First-principles data

According to DFT-PBE, the hafnium zirconium nitride Hf3ZrN4 in Pm-3m, No. 221 has a D(E) averaged from about 0.2 eV below to about 0.2 eV above E_F of 0.304 states/eV per atom. According to DFT-PBE, the hafnium titanium carbide HfTi2C3 in P-3m1, No. 164 has a D(E) averaged from about 0.2 eV below to about 0.2 eV above E_F of 0.145 states/eV per atom. At the DFT-PBE level, the Rh-Al compound RhAl3 in Pm-3m, No. 221 shows a D(E) averaged from about 0.2 eV below to about 0.2 eV above E_F of 0.330 states/eV per atom. At the r2SCAN+SOC level, the zirconium carbide ZrC2 in P6/mmm, No. 191 shows a D(E) averaged from about 0.2 eV below to about 0.2 eV above E_F of 0.292 states/eV per atom and a mean Fermi velocity ⟨v_F⟩ of 8.550 10⁵ m/s. According to DFT-PBEsol, AlB2-type ScB2 in P6/mmm (at 5 GPa) has a D(E) averaged from about 0.2 eV below to about 0.2 eV above E_F of 0.302 states/eV per atom, a mean Fermi velocity ⟨v_F⟩ of 6.145 10⁵ m/s, a Hill-averaged shear modulus G_H of 213.8 GPa, a polycrystalline Young's modulus (Hill) of 484.2 GPa, an elastic stiffness c11 of 544.8 GPa and an elastic stiffness c12 of 60.13 GPa. As measured, ScB2 (P6/mmm) at ambient pressure has a Young's modulus of 480 GPa (experiment quoted from Levchenko et al.). According to DFT-PBEsol, Hf2Ge in I4/mcm (-0.75% biaxial strain in the (001) plane) has a D(E) averaged from about 0.2 eV below to about 0.2 eV above E_F of 0.389 states/eV per atom, an isotropically averaged Drude plasma energy of 3.912 eV, a free-carrier plasma energy in the ab plane of 3.005 eV, a c-axis Drude plasma frequency of 5.278 eV, a direction-averaged ρλ of 17.06 10⁻¹⁶ Ω m² and a ρλ figure of merit for basal-plane transport of 26.27 10⁻¹⁶ Ω m². At the AM05 level, In in I4/mmm, No. 139 (+1% [100] uniaxial strain) shows a D(E) averaged from about 0.2 eV below to about 0.2 eV above E_F of 0.441 states/eV per atom, a mean Fermi velocity ⟨v_F⟩ of 15.29 10⁵ m/s, an isotropically averaged Drude plasma energy of 10.83 eV, a direction-averaged ρλ of 6.910 10⁻¹⁶ Ω m² and an axial stress under uniaxial loading (tensile positive) of -0.161 GPa. Experimentally, unstrained In (I4/mmm) has a plasma energy of 10.9 eV (unrestricted Drude plus two-Lorentz fit). At the DFT-PBE level, the lanthanum telluride LaTe in Fm-3m, No. 225 (using the InTe cell parameters) shows a D(E) averaged from about 0.2 eV below to about 0.2 eV above E_F of 0.602 states/eV per atom and a mean Fermi velocity ⟨v_F⟩ of 7.178 10⁵ m/s. According to DFT-PBEsol, the niobium carbide Nb2C in P-3m1, No. 164 (3 GPa) has a D(E) averaged from about 0.2 eV below to about 0.2 eV above E_F of 0.485 states/eV per atom, a mean Fermi velocity ⟨v_F⟩ of 3.091 10⁵ m/s, a direction-averaged ρλ of 17.38 10⁻¹⁶ Ω m², a ρλ figure of merit for basal-plane transport of 17.61 10⁻¹⁶ Ω m² and a ρλ product along [001] of 16.94 10⁻¹⁶ Ω m². At the DFT-PBE level, TiRuCN in P3m1 (on the lattice of TiNbCN) shows a D(E) averaged from about 0.2 eV below to about 0.2 eV above E_F of 0.477 states/eV per atom and a mean Fermi velocity ⟨v_F⟩ of 3.276 10⁵ m/s. At the r2SCAN+rVV10 level, the calcium iridium silicide CaIrSi3 in I4mm, No. 107 shows a D(E) averaged from about 0.2 eV below to about 0.2 eV above E_F of 0.363 states/eV per atom. According to r2SCAN+SOC, TaNbC2 in P-6m2 has a D(E) averaged from about 0.2 eV below to about 0.2 eV above E_F of 0.414 states/eV per atom and a mean Fermi velocity ⟨v_F⟩ of 6.315 10⁵ m/s. According to DFT (LDA), TiAlN2 in P-4m2 has a D(E) averaged from about 0.2 eV below to about 0.2 eV above E_F of 0.556 states/eV per atom and a mean Fermi velocity ⟨v_F⟩ of 3.095 10⁵ m/s. According to DFT-PBEsol, the Ta-Mo compound TaMo in P4/nmm, No. 129 (using the WMo cell parameters) has a D(E) averaged from about 0.2 eV below to about 0.2 eV above E_F of 0.542 states/eV per atom, a mean Fermi velocity ⟨v_F⟩ of 7.861 10⁵ m/s, an isotropically averaged Drude plasma energy of 8.173 eV, a free-carrier plasma energy in the ab plane of 8.276 eV, a c-axis Drude plasma frequency of 7.964 eV and a direction-averaged ρλ of 6.797 10⁻¹⁶ Ω m². At the DFT-PBE level, C15 Au2Bi shows a D(E) averaged from about 0.2 eV below to about 0.2 eV above E_F of 0.237 states/eV per atom. According to LDA+SOC, the titanium zirconium nitride TiZr2N3 in P-3m1, No. 164 has a D(E) averaged from about 0.2 eV below to about 0.2 eV above E_F of 0.342 states/eV per atom. At the PW91 level, the scandium selenide ScSe in P6_3/mmc, No. 194 shows a D(E) averaged from about 0.2 eV below to about 0.2 eV above E_F of 0.689 states/eV per atom, a mean Fermi velocity ⟨v_F⟩ of 3.599 10⁵ m/s, a Hill-averaged shear modulus G_H of 48.85 GPa, a polycrystalline Young's modulus (Hill) of 122.3 GPa, an elastic stiffness c11 of 125.8 GPa and an elastic stiffness c12 of 41.18 GPa. According to WC, the Ta-Ru-Rh-Cu compound TaRuRhCu in P4mm, No. 99 has a D(E) averaged from about 0.2 eV below to about 0.2 eV above E_F of 0.446 states/eV per atom and a mean Fermi velocity ⟨v_F⟩ of 3.800 10⁵ m/s. At the DFT (r2SCAN) level, the titanium aluminum germanide Ti3AlGe in Pm-3m, No. 221 shows a D(E) averaged from about 0.2 eV below to about 0.2 eV above E_F of 0.874 states/eV per atom, a Hill-averaged shear modulus G_H of 42.92 GPa, a polycrystalline Young's modulus (Hill) of 112.2 GPa, an elastic stiffness c11 of 267.5 GPa, an elastic stiffness c12 of 11.11 GPa and an elastic stiffness c44 of 16.18 GPa. According to DFT-PBE, B2 RuHf in Pm-3m has a D(E) averaged from about 0.2 eV below to about 0.2 eV above E_F of 0.250 states/eV per atom and a mean Fermi velocity ⟨v_F⟩ of 6.751 10⁵ m/s. At the DFT-PBEsol level, the yttrium lead carbide Y3PbC in Pm-3m, No. 221 shows a D(E) averaged from about 0.2 eV below to about 0.2 eV above E_F of 0.444 states/eV per atom, a Hill-averaged shear modulus G_H of 63.92 GPa, a polycrystalline Young's modulus (Hill) of 153.3 GPa, an elastic stiffness c11 of 185.3 GPa, an elastic stiffness c12 of 34.68 GPa and an elastic stiffness c44 of 57.30 GPa. At the DFT (LDA) level, the hafnium titanium carbide HfTiC2 in I4_1/amd, No. 141 shows a D(E) averaged from about 0.2 eV below to about 0.2 eV above E_F of 0.144 states/eV per atom. According to AM05, rock-salt ZrC in Fm-3m has a D(E) averaged from about 0.2 eV below to about 0.2 eV above E_F of 0.154 states/eV per atom and a mean Fermi velocity ⟨v_F⟩ of 5.602 10⁵ m/s. At the DFT (r2SCAN) level, AlWCN in P3m1 shows a D(E) averaged from about 0.2 eV below to about 0.2 eV above E_F of 0.228 states/eV per atom and a mean Fermi velocity ⟨v_F⟩ of 4.105 10⁵ m/s.